Computed values

1. Ba2VO4 (space group I4/mmm), (100) biaxial strain, ε = +3%: vdW-DF2 net magnetic moment 0.14 μB/atom
2. MnGaGe (space group P4/nmm): DFT (LDA) net magnetic moment 0.65 μB/atom; vs measured: saturation moment per atom = 0.5533 μB (4.2 K, saturation magnetization)
3. CsCuAlF6 (space group C2): PBEsol+SOC net magnetic moment 0.11 μB/atom
4. InVO2 (space group R-3m), +1.5% shear strain between [0001] and [1-100]: DFT-PBEsol net magnetic moment 0.42 μB/atom
5. LaCoZn (space group P-6m2), in the LaIrZn lattice: r2SCAN+SOC (remark: doubtful: the cells may be in different spin or electronic states, so their differences needn't come from the stated change) net magnetic moment 0.34 μB/atom
6. LaRuCo2 (space group C2/m): hybrid DFT (HSE06) net magnetic moment 1.05 μB/atom
7. Ta2AlCo5 (space group C222), -1.2% uniaxial strain along [100]: OFR2 net magnetic moment 0.30 μB/atom
8. Zr2CrPt (space group Cmmm): BLYP net magnetic moment 0.11 μB/atom
9. Ti2CoSi (space group F-43m), in the Ti2CoGa lattice: TASK net magnetic moment 0.75 μB/atom
10. Ta2W3Mn (space group R-3m): hybrid DFT (HSE06) net magnetic moment 0.56 μB/atom
11. Hf3Co6Al2In (space group Immm): PBEsol+SOC net magnetic moment 0.25 μB/atom
12. Ta5Co (space group P2/m): DFT-PBEsol net magnetic moment 0.09 μB/atom
13. Sr2Mn3As2O2 (space group I-4m2): SOGGA net magnetic moment 0.46 μB/atom
14. GdPd2In (space group Immm): HISS net magnetic moment 1.84 μB/atom
15. AgErS2 (space group R-3m), on the lattice of KErS2: HSEsol net magnetic moment 0.75 μB/atom
16. FeCo2PdN (space group P4/mmm): LDA+SOC net magnetic moment 1.16 μB/atom
17. Zr3TiFe2Al6 (space group R3m): DFT-PBEsol net magnetic moment 0.24 μB/atom
18. WCrSi2C4 (space group P3m1): OFR2 net magnetic moment 0.27 μB/atom
19. Mg2TiAl (space group F222): PBEsol+SOC net magnetic moment 0.19 μB/atom
20. NbV3Au4 (space group I4/mmm): PBEsol+SOC (remark: doubtful: the run may have ended in a false, metastable or unconverged electronic or spin state) net magnetic moment 0.00 μB/atom
21. MoRu3Co2 (space group P-6m2): r2SCAN+rVV10 net magnetic moment 0.61 μB/atom
22. VSeTe (space group P3m1): MS2 net magnetic moment 0.45 μB/atom
23. Sr2RuGaO6 (space group Fm-3m): WC (remark: not the ground state) net magnetic moment 0.28 μB/atom
24. Mn8N (space group Fm-3m): DFT-PBEsol (remark: doubtful) net magnetic moment 0.03 μB/atom